First-principles data

When rhombohedral PtNi$_3$In$_4$ (space group R3, rhombohedral) is calculated with DFT-PBE, the mean atomic volume is 17 Å^3/atom.
We ran DFT-PBEsol on tetragonal CoRuSi$_4$ (space group I4$_1$/amd, tetragonal) and found that its mass density is 5.533 g/cm3, its mean nearest-neighbour distance is 2.326 Å, its length of lattice vector a is 5.543 Å, its lattice constant c is 10.64 Å and its average distance from the Ru site to its 8 nearest neighbors is 2.437 Å.
We ran SCAN on monoclinic ordered W$_{0.5}$Mo$_{0.5}$Te$_{1.25}$S$_{0.25}$Se$_{0.5}$ (space group Cm, monoclinic) (remark: doubtful: it includes the strain energy of another functional's geometry) and found that its ΔE$_f$ is -0.3 eV atom⁻¹.
We ran DFT-r2SCAN on monoclinic Si$_6$Ge$_3$CSn$_2$ (space group Cm, monoclinic) ((001) in-plane biaxial strain of -1.5%) and found that its density of electronic states g(E) within roughly 0.4 eV on either side of the Fermi level is 0.101 states/eV per atom, its strain energy is 5.388 meV per atom and its average of the two in-plane principal stresses (tension taken as positive) is -2.587 GPa.
When TiSi2O6 (space group C222) (+2% uniaxial strain along [100], other dimensions held) is calculated with DFT-PBEsol, the mean nearest-neighbour distance is 1.650 Å, the minimum distance from Si to its nearest neighbors is 1.629 Å and the maximum first-shell Si–neighbour separation r$_{max}$ is 1.633 Å.
When tetragonal Ba$_3$HfSn$_2$O$_9$ (space group P4/mmm, tetragonal) ([110] axis strained by +1%, remaining dimensions unchanged) is calculated with DFT-PBEsol, the hole eff. mass (directional harmonic avg.) is 1.825 m_0, the strain energy is 1.057 meV per atom and the σ$_{uniaxial}$ (tensile > 0) is 2.803 GPa.
We ran DFT-PBE on orthorhombic HfTaSi$_2$ (space group Pmmm, orthorhombic) and found that its density of electronic states g(E) within roughly 0.2 eV on either side of the Fermi level is 0.495 states/eV per atom and its mean carrier speed at the Fermi energy is 6.006 10⁵ m/s.
We ran SevenNet-l3i5 (machine-learned potential) on trigonal AgAuCu$_2$Sn$_4$ (space group P3m1, trigonal) and found that its isotropic shear modulus μ (Hill approximation) is 15.45 GPa, its Young's modulus (Voigt–Reuss–Hill average) is 43.07 GPa, its C$_{11}$ is 82.81 GPa, its C$_{12}$ is 65.95 GPa, its C$_{13}$ is 54.40 GPa and its C$_{33}$ is 95.19 GPa.
When trigonal Ge$_5$Si$_7$ (space group P3m1, trigonal) ((10$\bar{1}$0) in-plane biaxial strain of -0.5%) is calculated with DFT-PBE, the mean atomic volume is 22 Å^3/atom.
We ran PBE+D3(BJ) on monoclinic zirconium tetraiodide (space group C2/c, monoclinic) and found that its minimum distance from Zr to its nearest neighbors is 2.712 Å and its maximum first-shell Zr–neighbour separation r$_{max}$ is 3.030 Å.
When hexagonal ZrMoTe$_4$ (space group P$\bar{6}$m2, hexagonal) is calculated with DFT (LDA), the density of electronic states g(E) within roughly 0.2 eV on either side of the Fermi level is 0.378 states/eV per atom.
We ran DFT-PBEsol on monoclinic W$_2$TiVO$_8$ (space group Cm, monoclinic) (remark: doubtful: it relaxed to a cell whose proportions differ from the given one's by over 8%) and found that its density of electronic states g(E) within roughly 0.4 eV on either side of the Fermi level is 0.257 states/eV per atom.
When a sheet of HfSn2S5Se (+1.5% biaxial strain in its plane) is calculated with DFT-r2SCAN, the mean nearest-neighbour distance is 2.580 Å, the out-of-plane distance between the outermost atoms is 3.063 Å, the minimum distance from Se to its nearest neighbors is 2.672 Å and the maximum first-shell Se–neighbour separation r$_{max}$ is 2.771 Å.
We ran DFT-PBEsol on rhombohedral SnCdTe$_2$ (space group R$\bar{3}$m, rhombohedral) (under +1.12% shear between [0001] and [11$\bar{2}$0]) and found that its density of electronic states g(E) within roughly 0.2 eV on either side of the Fermi level is 0.275 states/eV per atom, its mean carrier speed at the Fermi energy is 6.534 10⁵ m/s, its strain energy is 0.302 meV per atom and its tangential stress is 0.295 GPa.
When monoclinic GaAl$_2$N$_3$ (space group Cm, monoclinic) (-1.2% uniaxial deformation along [100]) is calculated with HSE06@PBE, the calculated E$_g$ (direct) is 4.511 eV. As measured, GaAl2N3 (alloy, P63mc) has a band gap of 4.87 eV (film, optical transmittance and reflectance).
When Ba2YTaF12 (space group C222) (+2% uniaxial strain along [010], other dimensions held) is calculated with DFT-PBEsol, the strain energy is 1.389 meV per atom and the σ$_{uniaxial}$ (tensile > 0) is 2.151 GPa.
We ran DFT-r2SCAN on orthorhombic RbCo$_2$F$_7$ (space group Cmmm, orthorhombic) and found that its maximum spin magnetic moment on a single atom is 3.170 μ_B.
We ran DFT-r2SCAN on cubic perovskite yttrium orthoaluminate (space group Pm$\bar{3}$m, cubic) (external pressure of 5 GPa) and found that its mean atomic volume is 10 Å^3/atom. In the lab, YAlO3 (P63/mmc) at ambient pressure shows a volume of 12.34 Å³/atom (diffraction).
When hexagonal ordered W$_{0.5}$Mo$_{0.5}$Ru$_3$ (space group P$\bar{6}$m2, hexagonal) is calculated with DFT-PBEsol, the length of lattice vector a is 5.441 Å, the lattice constant c is 4.316 Å, the mass density is 13.30 g/cm3, the mean nearest-neighbour distance is 2.668 Å, the minimum distance from Ru to its nearest neighbors is 2.668 Å and the maximum first-shell Ru–neighbour separation r$_{max}$ is 2.730 Å.
We ran DFT (LDA) on orthorhombic LiFeNbO$_4$ (space group Imma, orthorhombic) (-2.4% uniaxial deformation along [100]) (remark: doubtful) and found that its density of electronic states g(E) within roughly 0.4 eV on either side of the Fermi level is 0.379 states/eV per atom and its electron spin polarization in an energy window around E$_F$ is -71.12 %.
When trigonal ordered Sn$_{0.5}$Ge$_{0.5}$TiO$_4$ (space group P3, trigonal) (external pressure of 6 GPa) is calculated with DFT-PBEsol, the mean atomic volume is 18 Å^3/atom.
We ran PET-OMat-S (machine-learned potential) on WMoO6 (space group Cmcm) (Cmcm order with 100% unlike pairs) (remark: doubtful: the cells may differ in a second way, such as a distortion that only some of them made, so their differences needn't come from the stated change) and found that its ΔE relative to the Pmm2 configuration is 8.602 meV per atom.
We ran DFT-r2SCAN on rhombohedral PbSi$_4$C$_5$ (space group R3m, rhombohedral) ((0001) in-plane biaxial strain of -1.2%) and found that its calculated E$_g$ (direct) is 0.871 eV.
We ran DFT-PBE on tetragonal ordered ZnS$_{0.5}$Te$_{0.5}$ (space group P$\bar{4}$m2, tetragonal) ((110) in-plane biaxial strain of -2.25%) and found that its strain component in the direction normal to (110) is 2.417 %.